Compound & Space group & Method & Remark & Volume [Å³/atom] & measured \\
\hline
orthorhombic RaSrCdSb2 & #36 & DFT (PBEsol) & - & 35 & - \\
cubic Cr4Fe8AlGa3 & #215 & DFT (PBEsol) & doubtful & 12 & - \\
orthorhombic Sr2Cu3S4O & #44 & DFT-LDA & - & 17 & - \\
cubic Ba2TbSbO6 & #225 & DFT (PBEsol) & - & 15 & volume = 15.09 Å³/atom (diffraction) \\
tetragonal ScU3Cu8Si8 & #107 & PET-OMat-S (machine-learned potential) & - & 16 & - \\
hexagonal TiCu2Al & #194 & DFT (PBEsol) & - & 14 & TiCu2Al (Fm-3m): volume = 13.66 Å³/atom (diffraction) \\
tetragonal ScMnGe & #129 & PET-OMat-S (machine-learned potential) & - & 17 & - \\
orthorhombic Co2WSiGe & #63 & r2SCAN meta-GGA & - & 13 & - \\
orthorhombic In2TeMoO8 & #65 & r2SCAN+SOC & - & 12 & - \\
tetragonal Ti2TaNbRu2Al10 & #139 & TPSS & - & 15 & - \\
orthorhombic Mg8S3O2SeTe2 & #25 & r2SCAN meta-GGA & - & 22 & - \\
rhombohedral Mo2CoNiSi2 & #160 & r2SCAN+rVV10 & - & 14 & - \\